At the PET-OMat-S (machine-learned potential) level, ZrPd4Au4 (I4/mmm) shows a ΔH_f of -0.40 eV/atom.

At the DFT-PBEsol level, TlICl6 (R-3m, no. 166) shows a hole conductivity effective mass (directional harmonic mean) of 2.027 m_0.

According to DFT-PBEsol, Al4Ti2NiRh (Imm2, no. 44) has a θ_D^el of 417.2 K.

According to DFT-PBEsol, IrKCs2O6 (Fm-3m, no. 225) (remark: doubtful) has a hole conductivity effective mass (directional harmonic mean) of 4.996 m_0.

At the DFT-r2SCAN level, CsClF (I4/mmm, no. 139) shows an effective mass of electrons of 2.48 m_0.

According to DFT-PBEsol, NiCu3Al (I4mm) has a volume per atom of 11.6 Å3/atom.

At the DFT (LDA) level, TaCa2O4 (I4/mmm, no. 139) shows a ΔH_f of -3.31 eV/atom.

According to MACE-MPA-0 (machine-learned potential), fluorite-type stannic oxide has a volume per atom of 11.0 Å3/atom. As measured, SnO2 (P42/mnm) has a volume of 11.92 Å³/atom (diffraction).